Calculated properties

1. Al5P2As3 (R3m), +1% biaxial strain in the (0001) plane, other dimensions held: DFT (PBE) mean nearest-neighbour distance 2.436 Å, shortest As–X distance (X in the first shell) 2.475 Å, maximum first-shell As–neighbour separation r_max 2.488 Å
2. triclinic K₄SnO₄ (potassium orthostannate) (P1̄): DFT (PBE) average volume per atom 21.0 Å^3/atom; vs observed: volume = 19.83 Å³/atom (diffraction)
3. MgFeSiO4 (Pnma): PBE+U lattice parameter along the a axis 10.51 Å, unit cell dimension b 6.137 Å, c-axis lattice parameter 4.808 Å
4. ilmenite sodium bismuthate (R3̄), +5.4% shear strain between [11-20] and [1-100]: DFT (PBEsol) m_e* 0.35 mₑ
5. HfZr2Se6, sheet: r2SCAN meta-GGA VBM depth below vacuum 5.99 eV
6. high-temperature clinoenstatite (MgSiO3) (C2/c), +2% uniaxial strain along [001]: rigid-ion Morse (force field) average volume per atom 11.1 Å^3/atom; vs observed: unstrained MgSiO3 (Pbca): volume = 10.39 Å³/atom (diffraction)
7. tetragonal Sr₂HfSnO₆ (P4/mmm): HSEsol calculated electronic band gap 5.57 eV
8. trigonal SiSn (P3m1): SCAN average volume per atom 26.9 Å^3/atom